Dy2Ti2O5S2 (I4/mmm) by HSE06 (remark: 4f levels left out) => calculated direct gap Eg^dir 1.88 eV
10H-zinc(II) sulfide (P63mc) by HSE06 => calculated direct gap Eg^dir 3.39 eV [lab value: ZnS (zincblende, F-43m): band gap = 3.7 eV (300 K)]
CaSb4Te7 (P-3m1) by HSE06 => calculated direct gap Eg^dir 0.61 eV
LaV3O9 (P21/m) by HSE06+D3 => calculated direct gap Eg^dir 4.35 eV, calculated density 4.34 g/cm^3, energy relative to competing phases 13 meV per atom
Rb2GeS3 (C2/m) by HSE06 => calculated direct gap Eg^dir 3.49 eV, calculated Eg^SOC 3.41 eV
K2LiInAs2 (Cmce) by HSE06 => calculated direct gap Eg^dir 1.37 eV
Ba2InSbO6 (Fm-3m) by HSE06 => calculated direct gap Eg^dir 2.74 eV
Ca5Zr3F22 (P21212) by HSE06 => calculated direct gap Eg^dir 7.78 eV
Cd3Mn2Te5 (I-4m2) by r2SCAN => calculated direct gap Eg^dir 1.80 eV
Ca5Sb2Te2 (Cmce) by HSE06 => calculated direct gap Eg^dir 1.31 eV, calculated Eg^SOC 1.13 eV
Li2CdSnSe4 (Pmn21) by HSE06 => calculated direct gap Eg^dir 2.31 eV [lab value: Li2CdSnSe4 (Pna21): band gap = 2.2 eV (powder, diffuse reflectance)]
sulfur(IV) oxide (SO2) (Aea2) by HSE06 => calculated direct gap Eg^dir 4.87 eV
Hg3WO6 (P-1) by HSE06 => calculated direct gap Eg^dir 2.01 eV
CuCdAlTe3 (Cm) by HSE06 => calculated direct gap Eg^dir 1.46 eV
wurtzite cadmium(II) oxide by HSE06 => calculated direct gap Eg^dir 1.10 eV, calculated Eg^SOC 1.08 eV, calculated density 6.54 g/cm^3, energy relative to competing phases 15 meV per atom [lab value: CdO (Fm-3m): smallest direct gap = 2.22 eV (polycrystal, optical, degenerate n-type, annealed at 800 C, Burstein-shifted, photocurrent spectroscopy), optical gap = 2.5 eV (direct); CdO (cubic, Fm-3m): density = 8150 kg/m³ (298 K)]
strontium dialuminate (SrAl4O7) (C2/c) by HSE06 => calculated direct gap Eg^dir 5.59 eV, calculated Eg^SOC 5.59 eV [lab value: SrAl4O7 (C2/c): optical gap = 5.11 eV (powder, doped with 15% Dy3+, combustion synthesis, UV absorption)]